formula	symmetry	case	functional	remark	result	observed
Mg4ZrSnO8	P2/m	-	GGA-PBEsol	-	incompressibility 140 GPa	-
TaTiCo6	P4/mmm	-	GGA-PBEsol	-	average volume per atom 11 Å³/atom	-
ordered Ga0.5Al0.5As0.5Sb0.5	Pmm2	at 4.5 GPa	GGA-PBEsol	-	lowest ω_opt(Γ) (< 0 if imaginary) 52.32 cm⁻¹; directionally averaged lattice thermal conductivity κ_L at 300 K 24.21 W/m-K; κ_l,avg (300 K, no isotope scattering) 24.60 W/m-K	-
ScCuSeTe	R-3m	-	MACE-MPA-0 (machine-learned potential)	-	average volume per atom 25 Å³/atom	-
ordered Ga0.5Al0.5As0.75Sb0.25	C2	-3% (001) biaxial strain, out-of-plane dimension fixed	GGA-PBEsol	-	calculated E_g (direct) 0.799 eV	-
ZrRuCl6	P31m	-	PBEsol+DMFT	-	largest lasting magnetic moment of any d shell in the paramagnetic regime 0.073 μB; max. d-shell μ_inst 1.109 μB	-
ZrNi2Si2	I4/mmm	+1.5% [001] uniaxial strain, lateral dimensions fixed	MS1	-	density of electronic states g(E) within roughly 0.2 eV on either side of the Fermi level 0.567 states/eV per atom; strain energy per atom 2.729 meV per atom; tension-positive uniaxial stress 4.070 GPa	-
BaCaZnSb2	Cmc2_1	-	SCAN	doubtful: it includes the strain energy of another functional's geometry	ΔH_f -1.0 eV per atom	-
FeCo2PtB2	Fmm2	-	r²SCAN	-	density of electronic states g(E) within roughly 0.4 eV on either side of the Fermi level 0.482 states/eV per atom; degree of spin polarisation around E_F -50.92 %; Γ-point frequency of the computational cell's topmost phonon branch 566.5 cm⁻¹; largest single-site spin moment (m_max) 2.624 μB	-
LaSb2O4I	P4/mmm	-	HLE17	-	calculated E_g (direct) 1.450 eV	-
Ag3Au2Zn	P4/mmm	cell parameters taken from Mg3Au2Zn	LDA (VWN)	-	calculated energy gap 0.0 eV	-
Cd2Zn2S3Se	Cmm2	+2.4% uniaxial strain along [010]	r²SCAN	-	strain energy per atom 2.659 meV per atom; tension-positive uniaxial stress 1.527 GPa	-
Cs2TiBr5I	I4mm	-0.5% biaxial strain in the (110) plane	r²SCAN+rVV10	-	average volume per atom 35 Å³/atom	-
ReWS3Se	P3m1	-	HSE06+D3(BJ)	without LO-TO splitting	maximum zone-center phonon frequency (no LO-TO splitting) 462 cm⁻¹	-
SrMgZnGa2	I-4m2	at 2 GPa	GGA-PBEsol	-	average volume per atom 21 Å³/atom	-
1T-PdSe2	-	at 4 GPa	rVV10	-	density of electronic states g(E) within roughly 0.2 eV on either side of the Fermi level 0.433 states/eV per atom; average band velocity magnitude at E_F 5.701 10⁵ m/s	-
Ti4Pd	I4/mmm	-	GGA-PBEsol	-	average volume per atom 16 Å³/atom	-
EuPdGe3	I4mm	cell parameters taken from EuNiGe3	r²SCAN	-	lowest ω_opt(Γ) (< 0 if imaginary) 94.74 cm⁻¹	-
AgPdAl2	Fm-3m	-	GGA-PBEsol	-	calculated energy gap 0.0 eV	-
SiC	P4_2/mnm	-	HSE	without LO-TO splitting	maximum zone-center phonon frequency (no LO-TO splitting) 940 cm⁻¹	SiC (3-layer polytype, F-43m): highest zone-centre phonon = 795 cm⁻¹ (Raman)
MoAu5	Cmmm	-	HSE	not the ground state	lowest ω_opt(Γ) (< 0 if imaginary) 62.92 cm⁻¹	-
MoGaO4	I41md	-	GGA-PBEsol	-	calculated energy gap 0.0 eV	-
Hf2C	P-31m	cell parameters taken from Ta2C	r²SCAN	-	lowest ω_opt(Γ) (< 0 if imaginary) 65.09 cm⁻¹	-
Ti3Al	P63/mmc	-	LDA	-	ΔH_f -0.3 eV per atom	formation enthalpy = -100.4 kJ/mol (300 K)
Ta2RhRu	P4/mmm	-	HSE	-	lowest ω_opt(Γ) (< 0 if imaginary) -91.83 cm⁻¹	-
L21 MnFe2Ga	-	-	WC	not the ground state	density of electronic states g(E) within roughly 0.2 eV on either side of the Fermi level 1.629 states/eV per atom; average band velocity magnitude at E_F 1.455 10⁵ m/s; degree of spin polarisation around E_F 1.34 %	-
1:2 ordered perovskite Ba3CaTa2O9	-	shear strain of +4.5% between the [1-100] and [11-20] directions	rVV10	-	strain energy per atom 7.533 meV per atom; σ_shear 3.547 GPa	-
Sr2Au4ZnAgAl4	C2/m	at 0.5 GPa	PET-MAD-S 1.6 (machine-learned potential)	without LO-TO splitting	maximum zone-center phonon frequency (no LO-TO splitting) 298 cm⁻¹	-
Li2LaYTe4	P2/m	-	AM05	-	calculated E_g (direct) 0.829 eV	-
RhIn2	I4/mcm	-	GGA-PBEsol	-	ΔH_f -0.3 eV per atom	-
Ti3PtCo2	P4/mmm	-	MVS	-	density of electronic states g(E) within roughly 0.2 eV on either side of the Fermi level 0.734 states/eV per atom; degree of spin polarisation around E_F 48.92 %; largest single-site spin moment (m_max) 1.060 μB	-
Nb2SiP	P4mm	-	HSE	-	lowest ω_opt(Γ) (< 0 if imaginary) 95.53 cm⁻¹	-